Calculated properties

## beta-silicon nitride (P6_3/m), P63 starting geometry
PBE+D3(BJ) results
remark: doubtful: it includes the strain energy of another functional's geometry
E_f: -1.21 eV/atom
observed: formation enthalpy -828 kJ/mol (powder, 298.15 K, fluorine combustion calorimetry)

## V4N (vanadium nitride) (Pm-3m)
GGA-PBEsol results
min. optical phonon freq. at Γ (imag. as negative): 191.7 cm⁻¹